How well do first-principles methods describe orthorhombic perovskite CaRuO3?

Curie-Weiss temperature: measured: -168.5 K (from a modified Curie–Weiss fit, on a polycrystal); -138 K (perovskite); -125 K (perovskite, magnetic susceptibility) | calculated: DFT (r2SCAN) 674 K